First-principles data

Task: estimate the PET-MAD-S 1.6 (machine-learned potential) result for monoclinic InGa2P3 (Cm) (ε_[100] = +1.5%, uniaxial).
Answer: volume 22.2 Å³/atom

Task: estimate the GGA-PBEsol result for trigonal CuCdScO3 (P3m1) (P = 8 GPa).
Answer: volume 10.9 Å³/atom

Task: estimate the DFT-LDA result for trigonal Zn2NCl (P3m1).
Answer: volume 15.7 Å³/atom

Task: estimate the MACE-MPA-0 (machine-learned potential) result for HfZrW4 (F-43m) (+3% biaxial strain in the (001) plane).
Answer: volume 19.2 Å³/atom

Task: estimate the SevenNet-l3i5+D3(BJ) (machine-learned potential) result for triclinic Zn4SnGeSi2N8 (P1).
Answer: volume 11.4 Å³/atom

Task: estimate the GGA-PBE result for monoclinic Ge2STe (Cm) (ε_[100] = -1.2%, uniaxial).
Answer: volume 24.6 Å³/atom

Q: What does MEAM (force field) give for tetragonal MnFeNi2 (P4/mmm) (biaxially strained by -1% in the (001) plane)?
A: The volume is 11.5 Å³/atom.

Task: estimate the DFT-LDA result for cubic ScN.
Answer: volume 10.9 Å³/atom
As measured, it has a volume of 11.46 Å³/atom (diffraction).

Task: estimate the optB88-vdW result for Ti3CN2 (C2/m).
Answer: volume 9.8 Å³/atom

Task: estimate the r2SCAN meta-GGA result for trigonal Cd4Se3Te (P3m1) (ε_[0001] = +1.5%, uniaxial).
Answer: volume 30.6 Å³/atom

Q: What does r2SCAN meta-GGA give for tetragonal Ga2PSb (P-4m2) (P-4m2 ordering, 17% unlike pairs)?
A: The volume is 24.3 Å³/atom.

Q: What does BLYP give for monoclinic In3Sn (Cm)?
A: The volume is 35.1 Å³/atom.